Calculated properties

Compound, Space group, observed, Functional, Result
CoFe6Ge, "P4/mmm, no. 123", -, PBEsol, "plasma energy (carriers by spin, majority) 3.6 eV; states at Fermi level (carriers by spin, majority) 0.30 per eV per atom; electron phonon coupling lambda (carriers by spin, majority) 0.16; transport electron phonon coupling (carriers by spin, majority) 0.16; plasma energy (carriers by spin, minority) 2.3 eV; states at Fermi level (carriers by spin, minority) 0.69 per eV per atom"
AlZn2Rh4Zr, "P4/mmm, no. 123", -, r²SCAN, plasma energy 4.0 eV; root mean square Fermi speed 0.59 ×10⁶ m/s; coupling weighted logarithmic mean phonon energy 17 meV; coupling weighted root mean square phonon energy 21 meV; lambda times mean square phonon energy 53 meV²; phonon energy below which half of lambda lies 17 meV
Sn2Zr, "Fddd, no. 70", -, r²SCAN, plasma energy 4.7 eV; root mean square Fermi speed 0.77 ×10⁶ m/s; coupling weighted logarithmic mean phonon energy 14 meV; coupling weighted root mean square phonon energy 16 meV; lambda times mean square phonon energy 74 meV²; phonon energy below which half of lambda lies 14 meV
spinel Zr2CuS4, -, -, r²SCAN, plasma energy 3.2 eV; root mean square Fermi speed 0.45 ×10⁶ m/s; states of both spins at Fermi level 0.39 per eV per atom; electron phonon coupling lambda 0.49; transport electron phonon coupling 0.58; phonon energy below which half of the transport coupling lies 16 meV
Rh2B, Pnma, -, r²SCAN, plasma energy (a) 3.5 eV; plasma energy (b) 3.5 eV; plasma energy (c) 2.9 eV
ZnRh5Sc2B2, "P4/mbm, no. 127", -, r²SCAN, plasma energy 3.2 eV; root mean square Fermi speed 0.34 ×10⁶ m/s; states of both spins at Fermi level 0.43 per eV per atom; electron phonon coupling lambda 0.33; transport electron phonon coupling 0.32; phonon energy below which half of the transport coupling lies 17 meV
Rh2HoB2C, "I4/mmm, no. 139", -, r²SCAN, plasma energy 4.7 eV; root mean square Fermi speed 0.56 ×10⁶ m/s; states of both spins at Fermi level 0.34 per eV per atom; electron phonon coupling lambda 0.41; transport electron phonon coupling 0.43; phonon energy below which half of the transport coupling lies 19 meV
ThCu2Si2, I4/mmm, -, r²SCAN, plasma energy 3.7 eV; root mean square Fermi speed 0.57 ×10⁶ m/s; states of both spins at Fermi level 0.27 per eV per atom; electron phonon coupling lambda 0.30; transport electron phonon coupling 0.31; phonon energy below which half of the transport coupling lies 13 meV
InAu3Pd4, "I4/mmm, no. 139", -, r²SCAN, plasma energy 4.5 eV; root mean square Fermi speed 0.84 ×10⁶ m/s; coupling weighted logarithmic mean phonon energy 11 meV; coupling weighted root mean square phonon energy 13 meV; lambda times mean square phonon energy 15 meV²; phonon energy below which half of lambda lies 12 meV
CdTi2C MAX phase, -, -, r²SCAN, plasma energy 4.2 eV; root mean square Fermi speed 0.48 ×10⁶ m/s; coupling weighted logarithmic mean phonon energy 24 meV; coupling weighted root mean square phonon energy 37 meV; lambda times mean square phonon energy 320 meV²; phonon energy below which half of lambda lies 28 meV
Zn4Ag4Mg, "I4/mmm, no. 139", -, r²SCAN, plasma energy (a) 8.2 eV; plasma energy (c) 9.0 eV
MoHfP, "P-62m, no. 189", -, PBEsol+SOC, plasma energy 2.4 eV; root mean square Fermi speed 0.30 ×10⁶ m/s; states of both spins at Fermi level 0.36 per eV per atom; electron phonon coupling lambda 0.24; transport electron phonon coupling 0.25; phonon energy below which half of the transport coupling lies 22 meV
Ni4HoAs2, "P42/mnm, no. 136", -, r²SCAN, plasma energy (a) 2.4 eV; plasma energy (c) 3.6 eV
Nb4NiSi, P4/mcc, "electron–phonon coupling constant 0.6 (by McMillan's formula, from heat capacity)", r²SCAN, plasma energy 2.8 eV; root mean square Fermi speed 0.22 ×10⁶ m/s; states of both spins at Fermi level 0.93 per eV per atom; electron phonon coupling lambda 0.63; transport electron phonon coupling 0.63; phonon energy below which half of the transport coupling lies 18 meV
SnIn2CuBa, "I4mm, no. 107", -, r²SCAN, plasma energy (a) 5.0 eV; plasma energy (c) 3.2 eV
B32 InNa, -, -, r²SCAN, plasma energy 2.9 eV; root mean square Fermi speed 0.71 ×10⁶ m/s; states of both spins at Fermi level 0.16 per eV per atom; electron phonon coupling lambda 0.22; transport electron phonon coupling 0.22; phonon energy below which half of the transport coupling lies 9.8 meV
ZrY2N3, "P-3m1, no. 164", -, r²SCAN, plasma energy (a) 5.2 eV; plasma energy (c) 3.5 eV
GaPdLi2, "F-43m, no. 216", -, r²SCAN, plasma energy 7.6 eV; root mean square Fermi speed 0.94 ×10⁶ m/s; states of both spins at Fermi level 0.34 per eV per atom; electron phonon coupling lambda 0.44; transport electron phonon coupling 0.45; phonon energy below which half of the transport coupling lies 13 meV
Y4SiSe2S, P2/m, -, r²SCAN, plasma energy 4.1 eV; root mean square Fermi speed 0.69 ×10⁶ m/s; states of both spins at Fermi level 0.33 per eV per atom; electron phonon coupling lambda 0.30; transport electron phonon coupling 0.36; phonon energy below which half of the transport coupling lies 16 meV
BaRu2P2, I4/mmm, -, r²SCAN, plasma energy (a) 3.7 eV; plasma energy (c) 2.6 eV
Zr2Sb, "I4/mmm, no. 139", -, PBEsol+SOC, plasma energy 3.6 eV; root mean square Fermi speed 0.35 ×10⁶ m/s; states of both spins at Fermi level 0.87 per eV per atom; electron phonon coupling lambda 0.55; transport electron phonon coupling 0.59; phonon energy below which half of the transport coupling lies 16 meV
L12 ZrPt3, Pm-3m, -, r²SCAN, plasma energy 2.3 eV; root mean square Fermi speed 0.53 ×10⁶ m/s; coupling weighted logarithmic mean phonon energy 14 meV; coupling weighted root mean square phonon energy 17 meV; lambda times mean square phonon energy 18 meV²; phonon energy below which half of lambda lies 17 meV
Ni2BaGe, "Pmmn, no. 59", -, r²SCAN, plasma energy 3.5 eV; root mean square Fermi speed 0.48 ×10⁶ m/s; coupling weighted logarithmic mean phonon energy 12 meV; coupling weighted root mean square phonon energy 16 meV; lambda times mean square phonon energy 53 meV²; phonon energy below which half of lambda lies 13 meV
PtCa2Ge3, "P6/mmm, no. 191", -, r²SCAN, plasma energy 3.3 eV; root mean square Fermi speed 0.64 ×10⁶ m/s; coupling weighted logarithmic mean phonon energy 13 meV; coupling weighted root mean square phonon energy 17 meV; lambda times mean square phonon energy 84 meV²; phonon energy below which half of lambda lies 11 meV